Formula, Space group, System, Method, Remark, Result, experimental value
Ta₂NbW₄, No. 8, "Hf_Ta center (8-fold site), 1 in 8", PET-OMAD-S (machine-learned potential), -, substitution energy 0.58 eV, -
ScZrSi, P4/nmm, "neutral Sc vacancy, 24-atom cell", r²SCAN, -, density of states within about 0.4 eV of the Fermi level 0.739 states/eV per atom, -
Fe₃AuN, No. 221, -, GGA-PBEsol, -, density of states within about 0.4 eV of the Fermi level 0.967 states/eV per atom; spin polarisation near the Fermi level -57.29 %; largest spin moment on one atom 2.342 μB; magnetocrystalline anisotropy (positive for an easy axis) 0.000 meV/atom; magnetocrystalline anisotropy per volume (positive for an easy axis) 0.000 MJ/m³; orbital moment of the most magnetic element 0.049 μB, -
ScW, No. 129, "(101) facet, 11.8 Å film", HSE, -, density of states within about 0.2 eV of the Fermi level 0.797 states/eV per atom, -
In₃Al₂AsSb₄, No. 5, "v_In (q = 0) center (next to 4 Sb), 30-atom cell, from the pure elements", r²SCAN, -, formation energy 3.02 eV, -
Li14Mn2O9, P-3, -, r²SCAN, -, largest spin moment on one atom 3.974 μB, -
stishovite (SiO2), P42/mnm, "Se substituting for Si, 12.5% Se", TASK, -, calculated widest gap near the Fermi level 3.693 eV; calculated gap between filled and empty levels 3.693 eV, "undoped SiO2 (P42/mnm): optical gap 8.75 eV (single crystal, 290 K, optical absorption threshold)"
Pd₅Ni₇, -, "slab model of the (100) surface, about 12 Å thick ({10-12} on the underlying hexagonal axes), with Ge for the outermost Pd", GGA-PBEsol, -, density of states within about 0.2 eV of the Fermi level 1.554 states/eV per atom; spin polarisation near the Fermi level -68.18 %; largest spin moment on one atom 0.783 μB, -
ScHfZn₂, No. 123, "(110) facet, 9.2 Å film", SevenNet-l3i5 (machine-learned potential), -, surface energy 1.01 J/m2, -
Y₂ZnAl, No. 225, "(110) facet, 12.6 Å film", vdW-DF-C09, -, work function 3.15 eV, -
SbSe, No. 12, "2D form, 3 layers", rev-vdW-DF2, -, density of states within about 0.2 eV of the Fermi level 0.109 states/eV per atom, -
L12 Ni₃Fe, -, "Cu_Ni center, 1 in 24", PET-OMat-S (machine-learned potential), -, substitution energy 0.39 eV, -
Ti3Si, Cmcm, "As substituting for Si, 1 in 8", HSE, "doubtful: the cells may differ in a second way, such as a distortion that only some of them made, so their differences needn't come from the stated change", density of states within about 0.4 eV of the Fermi level 0.503 states/eV per atom, -
MoCuRu₃Ni₃, No. 25, -, r²SCAN, -, density of states within about 0.4 eV of the Fermi level 0.976 states/eV per atom; shear modulus (Hill average) 89.40 GPa; Young's modulus (Hill average) 239.3 GPa; energy of mixing from MoRu4Ni3 and MoCu4Ni3 in the Pmm2 structure -19.72 meV/atom; Poisson's ratio (Hill average) 0.338; longitudinal speed of sound in a polycrystal 5.888 km/s, -
TiTaMo2, P4/mmm, "Sc substituting for Ta, 1 in 8", MS-PBEl, doubtful: it includes the strain energy of another functional's geometry, substitution energy 1.59 eV, -
Sc₄Ir₃Ag, No. 166, "v_Sc (q = 0) center (next to 3 Ag, 5 Ir and 6 Sc), 32-atom cell, from the pure elements", PET-MAD-S 1.6 (machine-learned potential), -, formation energy 3.24 eV, -
Sr₃Si₂As₄, No. 15, "(001) facet, 6.2 Å film", DFT-LDA, -, calculated smallest direct gap 1.138 eV, -
LiSn₃BiTe₅, No. 160, "(11-20) facet, 8.8 Å film", GGA-PBEsol, -, calculated smallest direct gap 0.601 eV, -
AuSnInSe₃, No. 63, "Bi_Sn center, 1 in 6", GGA-PBEsol, doubtful, substitution energy 0.68 eV, -
BaSrO4, Pmmm, -, DFT-LDA, doubtful: it includes the strain energy of another functional's geometry, energy of mixing from SrO2 and BaO2 in the Immm structure 35.41 meV/atom, -
Ga₃AlPSb₃, No. 38, -, HSE, -, calculated widest gap near the Fermi level 0.693 eV; calculated gap between filled and empty levels 0.693 eV, -
WVS₃Se, No. 44, "Se_W (q = 0) center, 24-atom cell", r²SCAN, -, density of states within about 0.4 eV of the Fermi level 0.256 states/eV per atom; spin polarisation near the Fermi level -24.51 %; net spin moment of the cell 3.892 μB; largest spin moment on one atom 1.006 μB, -
La₂Ir₃CuP₄, No. 115, "v_La (q = 0) center, 30-atom cell", GGA-PBEsol, -, density of states within about 0.4 eV of the Fermi level 0.485 states/eV per atom, -
SrCuBi, P63/mmc, "(11-20) surface, 9.2 Å film", HSE, -, calculated smallest direct gap 0.914 eV, -